crystal	space group	system	theory	remark	result	expt.
NNb	#109	-	DFT (PBEsol)	-	length of lattice vector a 2.885 Å; cell parameter along the c axis 10.24 Å; ρ_calc 8.333 g/cm³; average nearest-neighbor distance ⟨d_NN⟩ 2.205 Å; shortest interatomic distance d_min 2.205 Å	NNb (phase not stated): density 8.4 g/cm³ (298 K)
Hf4Se10Zr	#12	-	MACE-MPA-0+D3(BJ) (machine-learned potential)	-	lowest zone-centre optic mode frequency (negative when imaginary) 49.00 cm⁻¹	-
AsGaInSb(11-20)	#160	4.4 Å film	DFT (PBE)	-	average nearest-neighbor distance ⟨d_NN⟩ 2.562 Å; slab thickness d between the centres of the outermost atoms 3.188 Å; shortest interatomic distance d_min 2.441 Å	-
CdPTe3	R-3	sheet, 1 layer	HSE06@PBE	-	ionization energy 5.4 eV	-
Y2Sc2AlN5	R3m	-	PET-OMat-S (machine-learned potential)	-	modulus of rigidity (Hill average) 110.0 GPa; VRH Young's modulus 274.0 GPa; elastic modulus C11 332.9 GPa; elastic modulus C12 120.5 GPa; elastic modulus C13 81.93 GPa; elastic modulus C33 380.2 GPa	-
In6PSb5	#164	point defect Sn_Sb (site 2 of 3), 20% Sn	DFT (r2SCAN)	doubtful: the k-mesh, or the interpolation on it, may be too coarse	D(E) averaged from about 0.4 eV below to about 0.4 eV above E_F 0.512 states/eV per atom	-
2H-I2Pb	-	isolated sheet, 2 layers	HSE06@PBE	-	computed min. direct gap 3.104 eV	bulk I2Pb (hexagonal, P-3m1): band gap 2.32 eV (298 K)
BaTaAu4Al4	P4mm	neutral Au vacancy (site 1 of 3), 30-atom cell, from the pure elements	DFT (PBE)	-	ΔE_f -0.6 eV	-
Al2InO6Sc	#164	point defect v_O (q = 0) (site 1 of 3), 30-atom cell, from the pure elements	DFT (PBE)	doubtful: it includes the strain energy of another functional's geometry	ΔE_f 6.4 eV	-
Zr2Ir	I4/mcm	-	optB88-vdW	-	D(E) averaged from about 0.2 eV below to about 0.2 eV above E_F 1.232 states/eV per atom	-
Pd2Se2TeS	P21	-	DFT (PBEsol)	doubtful: the cell and its end members may not have kept one structure	excess enthalpy over a mechanical mixture of Pca21 PdSeS and Pca21 PdSeTe 44.49 meV per atom	-
monoclinic HfO2	P21/c	-	WC	-	computed widest band gap in the vicinity of the Fermi level 3.958 eV; computed energy gap between occupied and unoccupied states 3.958 eV	band gap 5.7 eV (monoclinic)
Al2BaP2(11-20)	#194	4.0 Å film	DFT (PBE)	-	surface energy per unit area 0.5 J/m2	-
AlN2Y(11-20)	#156	3.5 Å film	DFT (PBE)	-	electron affinity χ 1.8 eV	-
TaPt3	Pmmn	-	DFT (r2SCAN)	-	atomic volume 16 Å³/atom	volume 15.39 Å³/atom (diffraction)
GeZr(001)	#225	10.8 Å film	DFT (PBEsol)	-	computed energy band gap 0.0 eV	bulk GeZr (Pnma): band gap 0 eV (metallic, no gap)